Calculated properties

In experiments on the (110) surface of GaAs (F-43m), the electron affinity is 4.07 eV (single crystal, (110) face, photoelectric threshold minus gap). We ran HSE06@PBE on the (110) face of GaAs (slab thickness = 10.1 Å) and found that its electron affinity χ is 3.96 eV. We ran DFT-r2SCAN on the (001) face of tetragonal AuO2 in I41/amd (slab thickness = 7.1 Å) (remark: doubtful: it includes the strain energy of another functional's geometry) and found that its E_surf is 1.55 J/m2. When rhombohedral Na2BiSbO6 in R3 is calculated with DFT-r2SCAN, the mixing energy relative to NaSbO3 and NaBiO3 in the R-3 structure is 3.322 meV atom⁻¹. When a nanosheet of monoclinic Pb2SnO3 in P21/m (1L) is calculated with HSE06@PBE, the electron affinity χ is 1.92 eV. We ran MACE-MPA-0 (machine-learned potential) on tetragonal La2AsN in P4/mmm and found that its average volume per atom is 24.5 A^3/atom. When a neutral Mo-on-Ru antisite defect in cubic V2MoRu in Fm-3m (supercell of 32 atoms) is calculated with vdW-DF, the D(E) averaged from about 0.4 eV below to about 0.4 eV above E_F is 0.604 states/eV per atom. When a nanosheet of orthorhombic Cr3CoS4Br4 in Amm2 (2-layer) is calculated with rev-vdW-DF2 (remark: doubtful), the work function φ is 5.98 eV. When Ta2N (P-31m) is measured, the formation enthalpy is -270.7 kJ/mol (298.15 K, combustion bomb calorimetry). We ran DFT-PBE on trigonal Ta2N in P-31m and found that its enthalpy of formation is -0.92 eV per atom. We ran DFT-PBEsol on hexagonal RuPt in P-6m2 and found that its enthalpy of formation is 0.12 eV per atom. When a Ta-for-W substitution in a sheet of Cu2WP2Cl2 (substitution level 1/4) is calculated with DFT-r2SCAN, the net magnetic moment of the simulation cell (spin only) is 1 μ_B and the maximum site-projected spin moment is 0.160 μ_B. When the (110) face of B2 HfCo in Pm-3m (slab thickness = 13.4 Å) is calculated with DFT-PBE, the work function φ is 3.98 eV. When the (111) surface of PtIn2 in Fm-3m (14.9 Å film) is calculated with DFT-PBE, the E_surf is 0.69 J/m2.